Computed values

| Crystal | Space group | Method | Cell volume per atom [Å^3/atom] | experiment |
|---|---|---|---|---|
| Rb2LiGeBr5 | Cmc2_1 | r²SCAN+rVV10 | 31.5 | - |
| Ti4GaC2Se | P-6m2 | DFT (r2SCAN) | 13.5 | - |
| SrAg2ScF8 | P-1 | DFT (r2SCAN) | 14.2 | - |
| Sc3RuGaAl2Ge2 | Amm2 | DFT (r2SCAN) | 17.4 | - |
| MnCoPd6 | P4/mmm | DFT (r2SCAN) | 14.5 | - |
| Ca4GeI5 | C2/m | r²SCAN+rVV10 | 36.2 | - |
| HfTi2ZnN | P4/mmm | DFT (r2SCAN) | 14.7 | - |
| DyPtSb | F-43m | DFT (r2SCAN) | 23.6 | - |
| LaPt4Ag | F-43m | DFT (r2SCAN) | 18.6 | - |
| Cu2Au7 | P-31m | DFT (r2SCAN) | 16.4 | - |
| Ba2SI2 | R-3m | r²SCAN+rVV10 | 42.4 | - |
| LaZn4 | Cmcm | DFT (r2SCAN) | 19.4 | volume 20.01 Å³/atom (296 K, diffraction) |